First-principles data

formula  symmetry  case  theory  result  experimental value
Na3As-type lithium phosphide  -  (11-20) plane strained biaxially by +1%  DFT-LDA  effective mass of electrons 0.29 m0  -
chalcopyrite AgInSe2  I-42d  -  GGA-PBEsol  C44 19.85 GPa; Poisson's ratio (Voigt–Reuss–Hill average) 0.378; isotropic aggregate V_P 3.555 km s⁻¹; S-wave velocity of the polycrystalline material 1.572 km s⁻¹; Debye temperature from elastic wave velocities 175.4 K  longitudinal speed of sound = 3.3 km/s (by ultrasonic resonance interference, on a polycrystal), transverse speed of sound = 1.515 km/s (tetragonal chalcopyrite, ceramic, ultrasonic resonance interference), Debye temperature = 138 K (chalcopyrite, single crystal)
hexagonal ReB2  P63/mmc  -  PET-OMat-S (machine-learned potential)  formation energy per atom -0.42 eV/atom  -
B2 N1 P1  Cm  -  r2SCAN+D3(BJ)  formation energy per atom -0.45 eV/atom  -